Calculated properties

[r²SCAN] Ca2SbTaO6 in R-3, P = 6 GPa: unit-cell edge length a = 5.767 Å, lattice constant c = 13.62 Å, mass per unit volume = 6.084 g/cm^3, average nearest-neighbor distance ⟨dNN⟩ = 2.068 Å, mean distance between the calcium site and the 9 closest atoms = 2.681 Å
[r²SCAN] WIr5 in Amm2, +2.4% biaxial strain parallel to (100): unit-cell edge length a = 4.329 Å, lattice parameter b = 2.824 Å, lattice constant c = 14.69 Å, mass per unit volume = 21.16 g/cm^3, average nearest-neighbor distance ⟨dNN⟩ = 2.704 Å, minimum distance from W to its nearest neighbors = 2.703 Å
[HSE] MgZnS2 in Pmc2_1, -3.6% axial strain in the [010] direction: unit-cell edge length a = 3.983 Å, lattice parameter b = 6.564 Å, lattice constant c = 6.429 Å, mass per unit volume = 3.039 g/cm^3, average nearest-neighbor distance ⟨dNN⟩ = 2.363 Å, minimum distance from S to its nearest neighbors = 2.333 Å
[r²SCAN] Zr5WZn2 in I4/mmm: unit-cell edge length a = 4.879 Å, lattice constant c = 13.12 Å, mass per unit volume = 8.194 g/cm^3, average nearest-neighbor distance ⟨dNN⟩ = 2.931 Å, minimum distance from Zn to its nearest neighbors = 2.924 Å, largest Zn–ligand distance in the first coordination shell = 3.450 Å
[r²SCAN] ScNiGa in P-62m, +1.5% axial strain in the [1-100] direction: unit-cell edge length a = 6.864 Å, lattice constant c = 3.449 Å, mass per unit volume = 6.196 g/cm^3, average nearest-neighbor distance ⟨dNN⟩ = 2.557 Å, minimum distance from Ga to its nearest neighbors = 2.452 Å, largest Ga–ligand distance in the first coordination shell = 3.081 Å
[r2SCAN+D3(BJ)] 1T-hafnium(IV) telluride: unit-cell edge length a = 3.965 Å, lattice constant c = 6.761 Å, mass per unit volume = 7.822 g/cm^3, average nearest-neighbor distance ⟨dNN⟩ = 2.877 Å, minimum distance from Hf to its nearest neighbors = 2.877 Å, largest Hf–ligand distance in the first coordination shell = 2.877 Å; vs expt.: a = 3.951, c = 6.658 Å
[r²SCAN] LaNiRhSn2 in P4/nmm, -3% biaxial strain parallel to (001): unit-cell edge length a = 4.320 Å, lattice constant c = 10.90 Å, mass per unit volume = 8.787 g/cm^3, average nearest-neighbor distance ⟨dNN⟩ = 2.721 Å, minimum distance from Sn to its nearest neighbors = 2.547 Å, largest Sn–ligand distance in the first coordination shell = 2.613 Å
[r²SCAN] Ru2NiAl2 in I4mm, +1.2% uniaxial strain along [001]: unit-cell edge length a = 2.942 Å, lattice constant c = 14.82 Å, mass per unit volume = 8.149 g/cm^3, average nearest-neighbor distance ⟨dNN⟩ = 2.536 Å, minimum distance from Ni to its nearest neighbors = 2.497 Å, largest Ni–ligand distance in the first coordination shell = 3.062 Å